Simulation summary

crystal & space group & system & method & bulk modulus [GPa] & experiment \\
\hline
Al$_{2}$NP & R3m, no. 160 & - & MACE-MPA-0+D3(BJ) (machine-learned potential) & 120 & - \\
LiPd & P$\bar{6}$m2, no. 187 & - & SevenNet-l3i5 (machine-learned potential) & 77 & - \\
rock-salt SrS & Fm-3m & - & PBE & 49 & bulk modulus 58 GPa \\
ordered In$_{0.5}$Al$_{0.5}$P$_{0.5}$Sb$_{0.5}$ & R3m, no. 160 & under 3 GPa pressure & MACE-MPA-0 (machine-learned potential) & 75 & - \\
wurtzite InN & P63mc & - & PBEsol & 136 & bulk modulus 125 GPa (wurtzite, X-ray diffraction) \\
HfNbO4 & Pc & - & MACE-MPA-0 (machine-learned potential) & 218 & - \\
NbTe$_{4}$ & P4/mcc, no. 124 & - & PET-OMat-S (machine-learned potential) & 25 & - \\
N$_{4}$TaTi$_{2}$W & P3m1, no. 156 & - & MACE-MPA-0 (machine-learned potential) & 333 & - \\
Ta2NbP3 & P-3m1 & - & PBEsol & 193 & - \\
ordered Ga$_{0.5}$Al$_{0.5}$As$_{0.5}$Sb$_{0.5}$ & R3m, no. 160 & - & PET-MAD-S 1.6+D3(BJ) (machine-learned potential) & 61 & - \\
IrO$_{8}$Ru$_{3}$ & Cmmm, no. 65 & - & GFN1-xTB (tight binding) & 172 & - \\
WZ AlAs & - & at the lattice parameters of GaAs & PBEsol & 75 & unstrained AlAs (zincblende, F-43m): bulk modulus 77 GPa \\
HfS$_{2}$ & P6$_{3}$mc, no. 186 & - & PBE+D3(BJ) & 40 & HfS2 (P-3m1): bulk modulus 31.9 GPa \\
AgCoZr₄ & I422 & - & EAM (force field) & 115 & - \\
Cu$_{3}$Fe$_{3}$Sn$_{2}$ & P$\bar{6}$m2, no. 187 & - & MACE-MPA-0 (machine-learned potential) & 108 & - \\
wurtzite CdSe & P63mc & - & r2SCAN & 51 & bulk modulus 55 GPa \\
Al$_{2}$CrMn & Fm$\bar{3}$m, no. 225 & - & MACE-MPA-0 (machine-learned potential) & 96 & - \\
Hf2Ti3C5 & R-3m & - & PET-MAD-S 1.6 (machine-learned potential) & 226 & - \\
SnSiC2 & P3m1 & - & MACE-MPA-0 (machine-learned potential) & 161 & - \\
Zr2VN3 & P-6m2 & - & PET-MAD-S 1.6 (machine-learned potential) & 236 & - \\
δ′-NNb & P6$_{3}$/mmc, no. 194 & - & r2SCAN & 335 & NNb (hexagonal epsilon-NNb, P63/mmc): bulk modulus 360 GPa (powder, synchrotron XRD in diamond-anvil cell) \\
LaPt$_{4}$Si$_{4}$Y & Cmmm, no. 65 & - & PET-OMAD-S (machine-learned potential) & 143 & - \\
AgCuInPt & Pmmm, no. 47 & - & SevenNet-l3i5 (machine-learned potential) & 126 & - \\
Ag$_{9}$InSn$_{2}$ & P$\bar{6}$m2, no. 187 & - & PET-OMat-S (machine-learned potential) & 71 & - \\